phenakite-type Li2BeF4: calculated and measured properties

Volume. Measurements give 10.82 Å³/atom (diffraction). Calculations give 11.26 Å³/atom with PBE, 10.87 Å³/atom with HSE06, 10.7 Å³/atom with r²SCAN, 11.22 Å³/atom with vdW-DF2, 10.5 Å³/atom with r2SCAN0, 10.14 Å³/atom with LDA, 11.7 Å³/atom with MACE-MPA-0 (a learned potential that was trained on PBE), at its own relaxed structure and not DFT's, 10.54 Å³/atom with r2SCAN+D3, 10.62 Å³/atom with r2SCAN+D4, 10.88 Å³/atom with PBEsol, 11.28 Å³/atom with vdW-DF-cx, 11.34 Å³/atom with BLYP, 10.87 Å³/atom with PBE0 and 10.95 Å³/atom with rVV10.

Formation energy. Experiment gives -543.4 kcal/mol, or -3.366 eV/atom (formation enthalpy, 298 K). Calculations give -3.254 eV/atom with HSE06, -3.25 eV/atom with rVV10, -3.384 eV/atom with LAK, -3.038 eV/atom with RPBE, -3.118 eV/atom with PBE, -3.118 eV/atom with PET-OMat (a learned potential that was trained on PBE), at its own relaxed structure and not DFT's, -3.31 eV/atom with LDA, -3.321 eV/atom with optB88-vdW, -3.259 eV/atom with PBE0, -3.443 eV/atom with B3LYP, -3.331 eV/atom with r²SCAN, -3.249 eV/atom with BEEF-vdW, with its ensemble's spread, -3.347 eV/atom with PET-MAD (a learned potential that was trained on r2SCAN), at its own relaxed structure and not DFT's and -3.109 eV/atom with PBEsol.

Lattice constant a. Experiment gives 13.281 Å (X-ray diffraction). Calculations give 13.48 Å with vdW-DF-cx, 13.35 Å with optB88-vdW, 13.02 Å with LDA, 13.21 Å with HSEsol, 13.32 Å with HSE06, 13.52 Å with BLYP, 13.22 Å with r2SCAN+D4, 13.28 Å with r²SCAN, 13.39 Å with rev-vdW-DF2, 13.38 Å with optB86b-vdW, 13.49 Å with PBE, 13.33 Å with PBE0, 13.33 Å with PBEsol and 13.26 Å with MS2.

Lattice constant c. Measurements give 8.888 Å (X-ray diffraction), 8.85 Å (willemite type), 8.87 Å (H1_3 type) and 8.91 Å (diffraction). Calculations give 8.901 Å with PBE0, 8.905 Å with HSE06, 9.007 Å with vdW-DF2, 8.827 Å with HSE06+D3, 9.182 Å with RPBE, 8.941 Å with optB88-vdW, 8.964 Å with rev-vdW-DF2, 8.975 Å with revPBE+D3, 9.008 Å with PBE, 8.906 Å with PBEsol, 8.963 Å with optB86b-vdW, 8.703 Å with LDA, 8.828 Å with HSEsol and 8.83 Å with SCAN.